DFT results

LiH in Fm-3m
functional: PBE
remark: without LO-TO splitting
highest-frequency Γ mode without LO–TO splitting: 591 cm⁻¹
experiment: highest zone-centre phonon 590.4 cm⁻¹ (zone-centre TO phonon)

cubic Br3CsSn in Pm-3m, #221, +1% uniaxial deformation along [110]
functional: PBE+D3(BJ)
remark: without LO-TO splitting
highest-frequency Γ mode without LO–TO splitting: 52 cm⁻¹

InN2Y in P3m1, #156
functional: PBE
remark: without LO-TO splitting
highest-frequency Γ mode without LO–TO splitting: 515 cm⁻¹

cubic O3W
functional: PBE
remark: without LO-TO splitting
highest-frequency Γ mode without LO–TO splitting: 561 cm⁻¹